DFT results

Task: estimate the DFT-r2SCAN result for Ti6BN3 [P21/m] (remark: the magnetic order is undecided).
Answer: maximum local magnetic moment 0.08 μ_B, magnetisation μ0M 0.03 T, spin polarization ratio at the Fermi energy (absolute value) 5 % and energy of the lowest non-ferromagnetic order relative to the ferromagnetic state 0.0 meV per magnetic atom

Q: What does DFT-r2SCAN give for Gd12Nb3VO28 [C2/m] (remark: the magnetic order is undecided)?
A: The maximum local magnetic moment is 6.87 μ_B, the magnetisation μ0M is 0.00 T and the energy of the lowest non-ferromagnetic order relative to the ferromagnetic state is -3 meV per magnetic atom.

Q: What does DFT-r2SCAN give for Mn4SiP [Pnma]?
A: The maximum local magnetic moment is 3.20 μ_B, the magnetisation μ0M is 1.73 T, the spin polarization ratio at the Fermi energy (absolute value) is 63 % and the energy of the lowest non-ferromagnetic order relative to the ferromagnetic state is 23 meV per magnetic atom.

Q: What does r2SCAN+rVV10 give for TiSCl [Pmmn]?
A: The maximum local magnetic moment is 0.74 μ_B and the magnetisation μ0M is 0.19 T.

Q: What does DFT-r2SCAN give for strontium cobalt oxide (Sr3Co2O7) [Ccce] (remark: the magnetic order is undecided)?
A: The maximum local magnetic moment is 1.95 μ_B, the magnetisation μ0M is 0.40 T, the spin polarization ratio at the Fermi energy (absolute value) is 11 % and the energy of the lowest non-ferromagnetic order relative to the ferromagnetic state is 0.0 meV per magnetic atom.

Q: What does DFT-r2SCAN give for intermetallic Mn4Al3 [C2/m]?
A: The maximum local magnetic moment is 3.48 μ_B, the magnetisation μ0M is 0.00 T, the spin polarization ratio at the Fermi energy (absolute value) is 0.00 % and the energy of the lowest non-ferromagnetic order relative to the ferromagnetic state is -87 meV per magnetic atom.

Task: estimate the r2SCAN+rVV10 result for MnOCl [P21/m].
Answer: maximum local magnetic moment 3.25 μ_B

Task: estimate the r2SCAN+U result for yttrium iron chromium oxide (Y2FeCrO6) [P21/c].
Answer: maximum local magnetic moment 3.97 μ_B, magnetisation μ0M 0.21 T and energy of the lowest non-ferromagnetic order relative to the ferromagnetic state -42 meV per magnetic atom

Q: What does DFT-r2SCAN give for manganese cobalt germanide (MnCo3Ge2) [P-3m1]?
A: The maximum local magnetic moment is 3.29 μ_B, the magnetisation μ0M is 1.01 T, the spin polarization ratio at the Fermi energy (absolute value) is 57 % and the energy of the lowest non-ferromagnetic order relative to the ferromagnetic state is 57 meV per magnetic atom.

Task: estimate the DFT-r2SCAN result for intermetallic Ce2Zn [C2/c].
Answer: maximum local magnetic moment 0.67 μ_B, magnetisation μ0M 0.25 T, spin polarization ratio at the Fermi energy (absolute value) 30 % and energy of the lowest non-ferromagnetic order relative to the ferromagnetic state 12 meV per magnetic atom

Q: What does DFT-r2SCAN give for praseodymium aluminum germanide (Pr2Al2Ge) [Immm] (remark: 4f moments left out)?
A: The maximum local magnetic moment is 0.12 μ_B, the magnetisation μ0M is 0.07 T, the spin polarization ratio at the Fermi energy (absolute value) is 15 % and the energy of the lowest non-ferromagnetic order relative to the ferromagnetic state is 5 meV per magnetic atom.

Task: estimate the DFT-r2SCAN result for LaRuSiN [P4/nmm] (remark: the magnetic order is undecided).
Answer: maximum local magnetic moment 0.45 μ_B, magnetisation μ0M 0.00 T, spin polarization ratio at the Fermi energy (absolute value) 0.00 % and energy of the lowest non-ferromagnetic order relative to the ferromagnetic state -3 meV per magnetic atom

Q: What does r2SCAN+U give for SrCoP2O7 [P21/c] (remark: the magnetic order is undecided)?
A: The maximum local magnetic moment is 2.59 μ_B, the magnetisation μ0M is 0.00 T and the energy of the lowest non-ferromagnetic order relative to the ferromagnetic state is -1 meV per magnetic atom.

Experiment gives Li2VSiO5 (P4/nmm) an ordered moment of 0.63 μB (for V, at 1.44 K, by neutron diffraction, on a powder).
Q: What does r2SCAN+U give for Li2VSiO5 (lithium vanadyl silicate) [P4/nmm]?
A: The maximum local magnetic moment is 0.71 μ_B, the magnetisation μ0M is 0.00 T and the energy of the lowest non-ferromagnetic order relative to the ferromagnetic state is -1 meV per magnetic atom.

Q: What does r2SCAN+rVV10 give for Cs8Cu16V7MoSe32 [P1] (remark: the magnetic order is undecided)?
A: The maximum local magnetic moment is 0.56 μ_B, the magnetisation μ0M is 0.01 T and the energy of the lowest non-ferromagnetic order relative to the ferromagnetic state is 0.0 meV per magnetic atom.

Q: What does r2SCAN+rVV10 give for Ca4CuGa3 [Amm2]?
A: The maximum local magnetic moment is 0.02 μ_B, the magnetisation μ0M is 0.01 T and the spin polarization ratio at the Fermi energy (absolute value) is 19 %.